{"formula": "NiIr₄ intermetallic", "sg": "I4/m", "xc": "r²SCAN", "largest local moment [μB]": 0.71, "net magnetization [T]": 0.21, "magnitude of the spin polarisation of the Fermi-level density of states [%]": 23, "energy of the lowest non-ferromagnetic order relative to the ferromagnetic state [meV per magnetic atom]": 27}
{"formula": "Ba₈In₆O₁₇ (barium indium oxide)", "sg": "C2/m", "xc": "r²SCAN", "cell volume per atom [Å³ per atom]": 17.7}
{"formula": "Tb2Ti2O7", "sg": "Fd-3m", "xc": "HSEsol", "remark": "4f levels left out", "theoretical min. direct gap [eV]": 4.56}
{"formula": "IrTe2", "sg": "P-3m1", "expt.": "IrTe2 (C2/m): band gap = 0 eV (a metal, no gap)", "xc": "rev-vdW-DF2", "theoretical Eg [eV]": 0.00}
{"formula": "ThTcGe₂ (thorium technetium germanide)", "sg": "Pnma", "case": "(101) facet", "xc": "r2SCAN+rVV10", "work function φ [eV]": 3.92}
{"formula": "Bi₄Te₃S₃", "sg": "R3m", "expt.": "Bi2Te1.5S1.5 (alloy, R-3m): band gap = 0.2 eV (ARPES at 10-80 K)", "xc": "HSE", "theoretical Eg [eV]": 0.66}
{"formula": "MgHgTe₂ (magnesium mercury telluride)", "sg": "R3m", "xc": "an optimally tuned hybrid with spin-orbit coupling", "theoretical Eg [eV]": 1.18}
{"formula": "Cr₃Li₂SbO₈", "sg": "P6₃mc", "case": "V_O×", "xc": "r2SCAN+U", "change in net magnetic moment per vacancy [μB]": 0.00}
{"formula": "LaPN₂", "sg": "C2/c", "xc": "r²SCAN", "E_form [eV per atom]": -1.17}
{"formula": "AgPdF₄ (silver palladium fluoride)", "sg": "C2/m", "xc": "r²SCAN", "compression modulus [GPa]": 64}
{"formula": "Al4C2SeS", "sg": "I-4", "case": "Ag on Al's site", "xc": "the study of a defect (r2SCAN, against HSE06's band edges)", "E_form (mid-gap Fermi level, growth conditions favoring the defect) [eV]": 3.90}
{"formula": "M'-TaHoO₄", "xc": "HSE", "E_form [eV per atom]": -3.41}
{"formula": "Sr₄SnO₆ (strontium tin oxide)", "sg": "R3̄c", "xc": "an optimally tuned hybrid (PBE-based, with a spin-orbit correction)", "excess of the minimum direct energy gap over Eg as predicted by the optimally tuned hybrid [eV]": 0.03}
{"formula": "Ga₁₅InCu₁₆Te₁₆S₁₆", "sg": "P1", "xc": "r2SCANh", "magnetic moment per atom [μ_B/atom]": 0.00}
{"formula": "CsBa2As5", "sg": "Cmc21", "xc": "r2SCAN+rVV10", "shear modulus μ [GPa]": 16, "Young's modulus (Y) [GPa]": 42}
{"formula": "SnTe (tin telluride)", "sg": "Pnma", "xc": "vdW-DF3-opt2", "magnetic moment per atom [μ_B/atom]": 0.00}